First-principles data

Formula; Space group; System; Theory; Remark; Mean atomic volume [Å³/atom]; expt.
RbAuSe2O8; P-1; -; PBEsol; -; 16.7; RbAuSe2O8 (C2/m): volume 15.55 Å³/atom (diffraction)
Al4P3Sb; Amm2; +1% uniaxial strain along [100]; PBEsol; -; 22.5; -
Mg4LaAl3; P4/mmm; -; HISS; -; 24.1; -
CsInW2O8; P-3m1; -; SevenNet-l3i5 (machine-learned potential); -; 22.1; -
Ca4H6BrCl; C2/m; -; PBEsol; doubtful: it relaxed to a cell whose proportions differ from the given one's by over 8%; 14.0; -
La2AgGa3; Cm; -; HSE06; -; 23.4; -
WIn2AsO8; Cmmm; -; PET-MAD-S 1.6 (machine-learned potential); -; 11.8; -
Mg2CrSO8; Amm2; -; LDA; -; 11.1; -
ZrNi2P2; I4/mmm; -; WC; -; 12.8; -
LaCN2F; Cmcm; -; r2SCAN; -; 13.3; -
BaAu3Si; R3m; -; PET-MAD-S 1.6 (machine-learned potential); -; 23.5; -
GePtO4; Cmmm; -; optB88-vdW; -; 10.6; -
CoAgCu3; R3m; -; HSE06; -; 13.5; -
rock-salt TaC; Fm-3m; +3% uniaxial strain along [110]; r2SCAN+SOC; -; 11.3; unstrained TaC (Fm-3m): volume 11.04 Å³/atom (diffraction)
GeGa2O4; Ama2; -2% biaxial strain in the (010) plane; PBEsol; -; 14.2; -
Y2Cu2Te3S; Cm; -; BLYP; -; 28.2; -
Zr2NiAs4; P-4m2; -; OFR2; -; 17.7; -
CdSbP; P1; -; r2SCAN+SOC; -; 26.8; -
1T-VSe2; P-3m1; -; BEEF-vdW; doubtful: it relaxed to a cell whose proportions differ from the given one's by over 8%; 21.7; -
BaAg2Sn2; I4/mmm; -; TM; doubtful: the cell isn't fully relaxed; 26.0; volume 26.26 Å³/atom (diffraction)
SnBr2I2; C2/c; -; rVV10; -; 39.4; -
Mg3Zn2O5; C2/m; -0.75% biaxial strain in the (010) plane; rigid-ion Morse (force field); -; 9.2; -
MgYCuGa; F-43m; -; r2SCAN+D3(BJ); -; 18.6; -
BaSrIn2N2; Imma; -; r2SCAN+SOC; -; 22.4; -
GeSi2; I-4m2; -; PET-OMAD-S (machine-learned potential); -; 20.8; -
Zr4NiGe; I422; -; MACE-MPA-0 (machine-learned potential); -; 19.5; -
SnSiGe2; P-4m2; -; r2SCAN; -; 24.8; -
La3AlC; Pm-3m; -; HSE06; -; 28.5; -
hexagonal La2O3; P-3m1; +2% uniaxial strain along [1-100]; PBEsol; -; 16.1; unstrained La2O3 (Ia-3): volume 18.62 Å³/atom (diffraction)
InBiSb2O6; Pc; -; PBEsol; -; 18.0; -
Ti3O4; I4/mmm; -; HISS; -; 9.7; -
Zn4HgTe5; R3m; -; LDA; -; 28.1; -